DFT results

Formula; Space group; System; Theory; Remark; Result; measured
CsMg2Zn2As3 (cesium magnesium zinc arsenide); #115; neutral arsenic on the magnesium site (AsMg), simulation box of 32 atoms; HSE06; doubtful: a hybrid seldom loses a moment, so this one has probably kept a false state from its start; "calculated largest spacing between adjacent energy levels near the Fermi level 0.567 eV; calculated E_gap (HOMO-LUMO) 0.000 eV; total spin moment per cell 0.000 μB; largest single-site spin moment (m_max) 0.000 μB"; -
Y2Sc3AlN6 (yttrium scandium aluminum nitride); #5; -; r²SCAN; -; "calculated largest spacing between adjacent energy levels near the Fermi level 0.752 eV; calculated E_gap (HOMO-LUMO) 0.752 eV"; -
2H-silicon carbide; #186; substitutional lithium impurity at the silicon site (LiSi), 1 out of 36; PBEsol; doubtful: the moment doesn't fit the electron count, so bands are partly filled on this k-mesh; "calculated largest spacing between adjacent energy levels near the Fermi level 1.756 eV; calculated E_gap (HOMO-LUMO) 0.000 eV"; undoped SiC (2H, P63mc): band gap 3.3 eV
lithium niobite (LiNbO2); -; substitutional tungsten impurity at the niobium site (WNb), 1 out of 8; HSE06; -; "calculated largest spacing between adjacent energy levels near the Fermi level 2.049 eV; calculated E_gap (HOMO-LUMO) 0.000 eV"; -
Pt3TeS4Se; -; sheet; HISS; -; "calculated largest spacing between adjacent energy levels near the Fermi level 2.570 eV; calculated E_gap (HOMO-LUMO) 2.570 eV"; -
bismuth tantalate (BiTaO4); #30; substitutional tin impurity at the bismuth site (SnBi), 1 out of 4; r2SCAN+D3(BJ)-ATM; -; "calculated largest spacing between adjacent energy levels near the Fermi level 1.591 eV; calculated E_gap (HOMO-LUMO) 0.430 eV"; undoped BiTaO4 (P-1): band gap 3.06 eV (powder, UV-vis diffuse reflectance)
NbVO5; Pnma; Sn substituting for Nb, 1 in 4; HSE06; -; "calculated largest spacing between adjacent energy levels near the Fermi level 3.358 eV; calculated E_gap (HOMO-LUMO) 0.000 eV"; -
Sn3Ge9Si2; #1; -; HSE06; -; "calculated largest spacing between adjacent energy levels near the Fermi level 0.521 eV; calculated E_gap (HOMO-LUMO) 0.521 eV"; -